| Crystal | Symmetry | System | Method | Remark | Mean atomic volume [Å³/atom] | experiment |
|---|---|---|---|---|---|---|
| Cu3MnNiPd4 | Fmm2, no. 42 | at 2 GPa | r2SCAN | - | 13.1 | - |
| AsCaRu | P4/nmm, no. 129 | - | HSE06+D3(BJ) | - | 18.6 | - |
| GeLi2S4Sn | Cm, no. 8 | -0.5% biaxial strain in the (100) plane | PBEsol | - | 20.5 | - |
| alpha-BMo | - | -3% uniaxial strain along [001] | PBEsol | - | 10.0 | unstrained BMo (I41/amd): volume = 10.23 Å³/atom (diffraction) |
| Mo5TaTi | Fmm2, no. 42 | - | PBEsol | - | 15.6 | - |
| KBiNb2O6 | I-42m | - | SevenNet-l3i5 (machine-learned potential) | - | 13.4 | - |
| Co4Ni3Pt3 | P3m1, no. 156 | - | MACE-MPA-0 (machine-learned potential) | - | 12.8 | - |
| M'-LuO4Ta | P2/c, no. 13 | -1% biaxial strain in the (100) plane | PET-MAD-S 1.6 (machine-learned potential) | - | 11.6 | unstrained LuO4Ta (P2/c): volume = 11.92 Å³/atom (diffraction) |
| AsMnOZn | P4/nmm, no. 129 | spins parallel | PBEsol | - | 17.2 | - |
| Nb4Ir3Pt | P2/m | - | r2SCAN | - | 15.9 | - |
| C6H10Cl4N4Sn | P-1, no. 2 | - | PET-OMat-S+D3(BJ) (machine-learned potential) | - | 13.9 | - |
| C4ScZr | P6/mmm, no. 191 | - | PET-OMAD-S (machine-learned potential) | doubtful: it relaxed to a cell whose proportions differ from the given one's by over 8% | 8.8 | - |